Calculated properties

Compound, Space group, System, Method, Remark, Result, measured
spinel mercury chromium sulfide, -, -, HSEsol, the highest of several, zone-centre longitudinal optic mode frequency 396 cm⁻¹, -
nine-layer rhombohedral barium ruthenate, -, -, MS2, -, lattice parameter along the a axis 5.758 Å; c lattice constant 21.478 Å, "a = 5.75, c = 21.6 Å (9R, ceramic)"
SrHI3O9, "P21/c, no. 14", -, hybrid DFT (HSE06), -, lattice parameter along the a axis 7.115 Å; unit-cell parameter b 16.361 Å; c lattice constant 7.429 Å; crystallographic angle β 92.68 °, -
PtSe2 (platinum diselenide), "P-3m1, no. 164", -, DFT (PBE), it relaxed far from the starting structure, highest Γ-point phonon frequency including LO-TO splitting 222 cm⁻¹, -
Na2CdGe2S6, "Cc, no. 9", -, hybrid DFT (HSE06), -, E_f -0.78 eV atom⁻¹, -
orthorhombic holmium cobaltite, -, -, B3LYP, -, lattice parameter along the a axis 5.446 Å; unit-cell parameter b 7.390 Å; c lattice constant 5.160 Å, "a = 5.416, b = 7.375, c = 5.144 Å (diffraction, on the paper's own axes)"
calcite-type vanadium borate, "R-3c, no. 167", -, SCAN, -, spin moment of vanadium 1.59 Bohr magnetons, -
seligmannite PbCuAsS3, -, -, AM05, -, volume per atom 22.5 A^3/atom, volume = 22.44 Å³/atom (diffraction)
double perovskite Ba2EuSbO6, -, -, revPBE, -, lattice parameter along the a axis 8.653 Å, a = 8.489 Å
calciotantite (CaTa4O11), -, -, DFT (PBEsol), -, lattice parameter along the a axis 6.203 Å; c lattice constant 12.295 Å, "a = 6.23, c = 12.22 Å (calciotantite)"
skutterudite iridium triarsenide, -, -, hybrid DFT (HSE06), -, shear modulus (isotropic average) 102 GPa; tensile modulus (isotropic) 249 GPa; polycrystalline Poisson's ratio ν 0.227; c11 298 GPa; c12 78.9 GPa; c13 78.9 GPa, -
zinc-blende mercuric selenide, "F-43m, no. 216", -, r2SCAN+rVV10, -, E_f -0.23 eV atom⁻¹, "formation enthalpy = -58.6 kJ/mol, or -0.304 eV/atom (sphalerite)"
NaCl-type potassium hydride, -, -, revPBE, -, E_f -0.15 eV atom⁻¹, "formation enthalpy = -57.9 kJ/mol (NaCl type, 298 K)"
fluorite-type lead(II) fluoride, -, -, PBE0, -, volume per atom 17.6 A^3/atom, volume = 17.38 Å³/atom (diffraction)
hexagonal tetraphosphorus decaoxide, "R3c, no. 161", -, "PET-OMat (a learned potential that was trained on PBE), at its own relaxed structure and not DFT's", -, volume per atom 16.4 A^3/atom, volume = 14.48 Å³/atom (diffraction)
α-dysprosium(III) sulfide, -, -, B3LYP, -, E_f -2.33 eV atom⁻¹, -
orthorhombic yttrium orthoferrite, "Pnma, no. 62", -, revPBE, -, volume per atom 11.7 A^3/atom, volume = 11.19 Å³/atom (diffraction)
half-Heusler lithium zinc nitride, -, r2SCAN-optimized structure, G0W0@HSE06, -, calculated energy gap 2.37 eV, band gap = 1.98 eV (photoacoustic spectroscopy)
CaWO4 (calcium tungsten oxide), "I41/a, no. 88", -, r2SCAN+rVV10, -, cohesive energy (Ec) 6.58 eV atom⁻¹, -
Heusler Co2TiSn, -, -, DFT (r2SCAN), -, spin moment of cobalt 1.25 Bohr magnetons; spin moment of titanium 0.23 Bohr magnetons, "ordered moment = 1.03 μB (for Co, Moment per Co)"
terbium iron garnet (Tb3Fe5O12), -, -, HSEsol, -, shear modulus (isotropic average) 82.3 GPa; tensile modulus (isotropic) 214 GPa; polycrystalline Poisson's ratio ν 0.301; c11 292 GPa; c12 122 GPa; c13 122 GPa, -
ZnCr2Se4, Fd-3m, -, HSEsol, -, calculated energy gap 1.01 eV, "band gap = 1.28 eV (cubic normal spinel, single crystal, 300 K, optical)"
NaB3O5, P21/c, -, r2SCAN+rVV10, -, cohesive energy (Ec) 6.39 eV atom⁻¹, -
K2AgVS4, "Fddd, no. 70", -, DFT (r2SCAN), -, lattice parameter along the a axis 5.798 Å; unit-cell parameter b 13.025 Å; c lattice constant 22.303 Å, "a = 5.807, b = 12.939, c = 22.296 Å (diffraction, on the paper's own axes)"
CsErZnSe3, "Cmcm, no. 63", -, r2SCAN+rVV10, -, lattice parameter along the a axis 4.092 Å; unit-cell parameter b 15.799 Å; c lattice constant 10.800 Å, "a = 4.117, b = 15.816, c = 10.857 Å (153 K, diffraction, on the paper's own axes)"
chalcopyrite copper indium telluride, -, -, B3LYP, -, c33 57.1 GPa; c44 28.3 GPa; c66 28.3 GPa, -
LaAu, Pnma, -, HSEsol, -, lattice parameter along the a axis 7.610 Å; unit-cell parameter b 4.879 Å; c lattice constant 5.798 Å, "a = 7.605 Å (single crystal, 295 K, single-crystal X-ray diffraction, on the paper's own axes)"
BaAg2SnS4, "I222, no. 23", -, vdW-DF2, -, volume per atom 28.1 A^3/atom, volume = 24.78 Å³/atom (diffraction)
Ba3ThSe7, "Imm2, no. 44", based on the r²SCAN-rVV10 crystal structure, "G0W0 and the Wannier-Mott model, for the lowest exciton, which may be dark or indirect", with the binding by the Wannier–Mott model, calculated opt. band gap 2.17 eV, -
RbAuCl4 (rubidium tetrachloroaurate), "C2/c, no. 15", based on the r²SCAN-rVV10 crystal structure, HISS, -, calculated energy gap 3.81 eV, "optical gap = 2.37 eV (layered ABX4 type, monoclinic, powder absorption spectroscopy)"
orthorhombic gadolinium aluminate, -, -, r2SCAN0, -, spin moment of gadolinium 6.90 Bohr magnetons, "ordered moment = 6.1 μB (for Gd, below 0.83 of the Néel temperature, neutron diffraction)"
A15 vanadium-gallium, -, -, B3LYP, -, volume per atom 14.9 A^3/atom, -